TaSnTiS6 (R3, #146) was studied in rev-vdW-DF2, where its formation enthalpy equals -1.01 eV/atom. Ga3P2N (Cmc21) was studied in r²SCAN+rVV10 (remark: doubtful: it includes the strain energy of another functional's geometry), where its formation enthalpy equals -0.48 eV/atom. NiCo2Ir (P3m1, #156) was studied in DFT-PBE, where its formation enthalpy equals 0.06 eV/atom. AuW3 (Fm-3m, #225) was studied in DFT-PBEsol, where its formation enthalpy equals 0.55 eV/atom. Mg2ZnCd3O6 (Cm) was studied in SevenNet-l3i5 (machine-learned potential), where its formation enthalpy equals -1.61 eV/atom. cubic ZrCs2I6 was studied in MACE-MPA-0 (machine-learned potential), where its formation enthalpy equals -1.44 eV/atom. Si2CGe (I-42d) was studied in rev-vdW-DF2 (remark: doubtful: it includes the strain energy of another functional's geometry), where its formation enthalpy equals 0.13 eV/atom. Within DFT-PBE, ordered RbPbCl1.5I0.5Br (Pmm2, #25) (remark: doubtful: it includes the strain energy of another functional's geometry) is found to have a formation enthalpy of -1.49 eV/atom. A freestanding sheet of ReMoS4 (C2/m, #12) (1L) was studied in DFT (LDA) (remark: doubtful: it includes the strain energy of another functional's geometry), where its formation enthalpy equals -0.77 eV/atom. anatase-type ZrO2 (I41/amd) was studied in DFT-PBE, where its formation enthalpy equals -3.45 eV/atom. In the lab, ZrO2 (P21/c) shows a formation enthalpy of -1101 kJ/mol (at 298.15 K). ordered Cd0.4Zn0.6S0.6Te0.4 (R3m, #160) was studied in DFT-PBE, where its formation enthalpy equals -0.54 eV/atom. ordered TiSi0.5Ge0.5 (C2/m, #12) was studied in DFT-PBEsol, where its formation enthalpy equals -0.58 eV/atom. ordered PbZrSe2.5S0.5 (Pm, #6) was studied in SevenNet-l3i5 (machine-learned potential) (remark: doubtful: it includes the strain energy of another functional's geometry), where its formation enthalpy equals -0.93 eV/atom. CdZn2Mg3S3Se3 (Cm, #8) was studied in PET-MAD-S 1.6 (machine-learned potential), where its formation enthalpy equals -1.20 eV/atom. Within r²SCAN+D3(BJ), Pb3SiGe2Cl18 (R32) (remark: doubtful: it includes the strain energy of another functional's geometry) is found to have a formation enthalpy of -1.14 eV/atom. Within optB86b-vdW, ordered Si0.5Ge2.5P4 (Pm, #6) (remark: doubtful: it includes the strain energy of another functional's geometry) is found to have a formation enthalpy of 0.24 eV/atom. Within PBE+D3(BJ), a sheet of HgSbS3 (P-1) (1 layer) is found to have a formation enthalpy of 0.01 eV/atom. Within DFT-PBE, ordered NiGe0.5Si0.5 (P2_1/m, #11) is found to have a formation enthalpy of -0.40 eV/atom. SiGe4C3 (P-43m, #215) was studied in PET-OMat-S (machine-learned potential), where its formation enthalpy equals 0.54 eV/atom. Within vdW-DF-C09, ordered Ge1.5Si1.5N4 (Pm, #6) is found to have a formation enthalpy of -0.79 eV/atom. TaMo2 (Fmmm) was studied in AM05 (remark: doubtful: it includes the strain energy of another functional's geometry), where its formation enthalpy equals -0.08 eV/atom. eta-Sn4Au (Ccce, #68) was studied in DFT-PBE, where its formation enthalpy equals -0.07 eV/atom. Experiment gives Sn4Au (Aea2) a formation enthalpy of -39.5 kJ/mol (by solution calorimetry). Within DFT-PBE, AlScO3 (R3c, #161) (remark: doubtful: it includes the strain energy of another functional's geometry) is found to have a formation enthalpy of -3.28 eV/atom. Pb2CdRh2Ge (Fmm2, #42) was studied in DFT-PBE, where its formation enthalpy equals -0.07 eV/atom. Within DFT-PBE, GaIn2N3 (P3m1, #156) (remark: doubtful: it includes the strain energy of another functional's geometry) is found to have a formation enthalpy of 0.01 eV/atom. Within DFT-PBE, Fe4TeS7 (R3) is found to have a formation enthalpy of -0.40 eV/atom. AuAgLi3F5 (Imm2, #44) was studied in PET-MAD-S 1.6 (machine-learned potential), where its formation enthalpy equals -2.22 eV/atom. Within DFT-PBEsol, In3GaAl4O12 (R3) is found to have a formation enthalpy of -2.36 eV/atom. In6Ga6As2PSb9 (P1) was studied in DFT-PBEsol, where its formation enthalpy equals -0.11 eV/atom. Within DFT-PBE, Sn5PbS4Se2 (Amm2) is found to have a formation enthalpy of -0.44 eV/atom. Sn5Si3 (P-43m) was studied in DFT-PBEsol, where its formation enthalpy equals 0.13 eV/atom. ordered CsPbBr0.5Cl2.5 (I4/mmm, #139) was studied in DFT-PBEsol, where its formation enthalpy equals -1.52 eV/atom.